We ran rSCAN on the Sr-Fe-Pt compound SrFePt (Imma) (remark: doubtful: it includes the strain energy of another functional's geometry) and found that its formation energy is -0.3 eV/atom.
We ran MACE-MPA-0 (machine-learned potential) on GeSi3 (Cm) (-1.5% uniaxial strain along [100]) and found that its energy relative to the unstrained cell is 1.821 meV/atom and its uniaxial stress, positive in tension is -1.839 GPa.
We ran PBE on MgCuO2 (magnesium copper oxide) (P3m1) and found that its density of states within about 0.4 eV of the Fermi level is 0.559 states/eV per atom, its spin polarisation near the Fermi level is -31.41 % and its largest spin moment on one atom is 0.485 μB.
When W2MoReS8 (tungsten molybdenum rhenium sulfide) (Pmm2) (on the lattice of W2MoReSe8) is calculated with LDA, the calculated band gap is 0.0 eV.
We ran PBE on WReSe4 (tungsten rhenium selenide) (P-6m2) and found that its magnetic moment is 0.1 μB/atom.
We ran HSEsol on wurtzite InN and found that its calculated smallest direct gap is 0.668 eV. Experiment gives it a band gap of 0.71 eV (10 K).
When D019 MoIr3 is calculated with PBE (remark: doubtful), the density of states within about 0.2 eV of the Fermi level is 0.691 states/eV per atom.
When YPt2SnP (yttrium platinum tin phosphide) (P4/nmm) is calculated with r²SCAN, the formation energy is -0.9 eV/atom.
We ran PBE+U on KGd2Cu3S5 (Cmcm) and found that its magnetic moment is 1.3 μB/atom.
When L12 PtCu3 is calculated with EAM (force field), the bulk modulus is 163 GPa.
We ran PBEsol on zincblende GaN (F-43m) and found that its mean electronic relative permittivity is 5.951, its long-wavelength refractive index (mean over directions) is 2.439 and its birefringence (extraordinary less ordinary index) is 0.000. Experiment gives it an electronic permittivity of 5.35 (zinc blende, single crystal, 300 K) and a refractive index of 2.5 (zincblende, at 413 nm).
We ran PBEsol on YLuO3 (yttrium lutetium oxide) (P63/mmc) and found that its lattice constant a is 3.637 Å, its lattice constant c is 12.61 Å, its density is 7.170 g/cm³, its mean distance to the nearest neighbour is 2.173 Å, its shortest distance from Lu to its first shell of neighbours is 2.100 Å and its longest distance from Lu to its first shell of neighbours is 2.176 Å.
We ran PBE on merenskyite (PdTe2) (-2% biaxial strain in the (0001) plane) and found that its density of states within about 0.2 eV of the Fermi level is 0.513 states/eV per atom, its energy relative to the unstrained cell is 7.064 meV/atom and its mean in-plane stress, positive in tension is -2.243 GPa.
We ran PET-OMAD-S (machine-learned potential) on CdZnTe2 (R3m) (on the lattice of HgZnTe2) and found that its lowest optical phonon at the zone centre (negative if imaginary) is 37.10 cm⁻¹.
We ran PBEsol on the Ru-Ga compound RuGa (Pm-3m) (on the lattice of RuSi) and found that its bulk modulus is 332 GPa.
When τ-Hf2Ni21B6 is calculated with PBE, the magnetic moment is 0.0 μB/atom.
We ran PBE on Ni4GeSi3 (Pm) (-0.8% biaxial strain in the (001) plane) and found that its volume is 13 Å³/atom.
When Sn7C (tin carbide) (Cm) is calculated with PBE, the formation energy is 0.5 eV/atom.
We ran PET-OMat-S (machine-learned potential) on Si3CGe2 (Cm) (+2% biaxial strain in the (010) plane, other dimensions held) and found that its energy relative to the unstrained cell is 9.923 meV/atom and its mean in-plane stress, positive in tension is 4.372 GPa.
When InAlSe3 (indium aluminum selenide) (P63/mmc) is calculated with SevenNet-l3i5 (machine-learned potential) (remark: without LO-TO splitting), the highest zone-center phonon is 327 cm-1.
We ran SevenNet-0 (machine-learned potential) on Na2MnV3O8 (sodium manganese vanadium oxide) (R3) (remark: not the ground state) and found that its bulk modulus is 95 GPa.
We ran PBEsol on SnGe (tin germanide) (F-43m) and found that its formation energy is 0.0 eV/atom.
When ScRuP (scandium ruthenium phosphide) (P-62m) (-1% biaxial strain in the (0001) plane) is calculated with PET-OMAD-S (machine-learned potential), the volume is 14 Å³/atom.
When GdFeO3-type SrRuO3 (-1.2% biaxial strain in the (100) plane) is calculated with r²SCAN, the lattice constant a is 5.613 Å, the lattice constant b is 7.756 Å, the lattice constant c is 5.500 Å, the density is 6.565 g/cm³, the mean distance to the nearest neighbour is 2.079 Å and the shortest distance from Ru to its first shell of neighbours is 1.962 Å. In experiments on SrRuO3 (Pnma), a = 5.532, b = 7.849, c = 5.572 Å (synchrotron powder X-ray diffraction, on the paper's own axes). In experiments on unstrained SrRuO3 (orthorhombic, Pnma), the density is 6.484 g/cm³.